Crystal	Space group	Case	Theory	Remark	Result	observed
orthorhombic Cu2GeSSe2	Imm2, No. 44	-	AM05	doubtful: it includes the strain energy of another functional's geometry	formation energy -0.23 eV per atom	-
BaSrCdAs2	Cmc21	-2% biaxial strain in the (001) plane	DFT (r2SCAN)	-	wavenumber of the lowest-lying optical phonon at the Brillouin zone centre (negative if imaginary) 62.10 cm^-1	-
CsYHgF6	P312	-1% uniaxial strain along [0001]	hybrid DFT (HSE06)	-	calculated Eg^dir 5.423 eV	-
MgCd2ZnS4	P-42m	-	DFT (r2SCAN)	-	mean high-frequency relative permittivity 4.982; n∞ (orientational average) 2.232; birefringence n∥ − n⊥ relative to the optic axis 0.017	-
rhombohedral Zr3TiS8	R-3m, No. 166	-	DFT (r2SCAN)	-	mean atomic volume 22.9 Å3/atom	-
tetragonal Y4P3Se	I4/mmm, No. 139	-	SevenNet-0 (machine-learned potential)	-	elastic constant C44 32.69 GPa; νH 0.279; longitudinal wave speed cL in a polycrystal 5.552 km/s; transverse wave speed cT in a polycrystalline solid 3.075 km/s; Debye temperature derived from elastic moduli 357.3 K	-
orthorhombic FeSeS	Pmn2_1, No. 31	sheared by +0.75% between the [010] and [001] axes	DFT (LDA)	-	calculated bandgap energy 0.42 eV	-
orthorhombic InB4N3P2	Imm2, No. 44	-	optB88-vdW	-	mean atomic volume 10.3 Å3/atom	-
SnC3Si6	Cm	-	LAK	-	density of states N(E) averaged over approximately EF ± 0.4 eV 0.058 states/eV per atom	-
orthorhombic GaAl3PAs3	Amm2, No. 38	(001) plane strained biaxially by +3%, remaining dimensions unchanged	DFT (r2SCAN)	-	energy difference ΔE with respect to the unstrained lattice 20.75 meV per atom; mean biaxial stress (tension positive) 4.725 GPa	-
Ga4BAs5	R3m	-0.5% uniaxial strain along [11-20]	PBE0	-	calculated bandgap energy 1.29 eV	-
tetragonal Li2RaGeSe4	I-42m, No. 121	(001) plane strained biaxially by +0.8%	hybrid DFT (HSE06)	-	mean atomic volume 27.0 Å3/atom	-
hexagonal Ta2Ru3VN6	P-6m2, No. 187	with the lattice vectors of Ta2Nb3VN6	DFT (r2SCAN)	-	mean nearest-neighbour distance 2.074 angstrom; mean Ru-site bond distance (CN = 6) 2.252 angstrom	-
tetragonal MnCdTe2	P-4m2, No. 115	-	RPA@PBEsol	doubtful: it includes the strain energy of another functional's geometry	enthalpy of mixing ΔH_mix from the F-43m end members CdTe and MnTe -6.278 meV per atom	-
Cs5AgO2Te	P4/mmm	-	GAM	doubtful	mean high-frequency relative permittivity 3.727; n∞ (orientational average) 1.931	-
ZnCd2S2Se	Imm2	-	DFT (r2SCAN)	-	mean atomic volume 24.4 Å3/atom	-
magnesium metasilicate perovskite	-	-	hybrid DFT (HSE06)	-	mean atomic volume 8.1 Å3/atom	volume 8.12 Å³/atom (diffraction)
monoclinic W2AlGaS8	Cm, No. 8	-	SevenNet-0 (machine-learned potential)	-	mean atomic volume 20.1 Å3/atom	-
tetragonal SrCuPtGe2	I-4m2, No. 119	-	r2SCAN+SOC	-	density of states N(E) averaged over approximately EF ± 0.2 eV 0.454 states/eV per atom	-
rhombohedral Al5N2P2Sb	R3m, No. 160	[11-20] axis strained uniaxially by +2.25%	DFT (r2SCAN)	-	calculated bandgap energy 0.00 eV	-
Li2O	P42/mnm	+0.75% uniaxial strain along [100]	DFT (r2SCAN)	-	energy difference ΔE with respect to the unstrained lattice -0.129 meV per atom; uniaxial stress σ (positive in tension) 0.093 GPa	-
Sr2TaNO3	Cmcm	-	r2SCAN+rVV10	doubtful	me* 0.31 mₑ	-
monoclinic YCdIn2	C2/m, No. 12	-	hybrid DFT (HSE06)	-	density of states N(E) averaged over approximately EF ± 0.4 eV 0.313 states/eV per atom	-
tetragonal TbRu2B2	I4/mmm, No. 139	-1.5% strain along [110], no Poisson relaxation	DFT (r2SCAN)	-	magnetic moment 1.24 μB/atom	-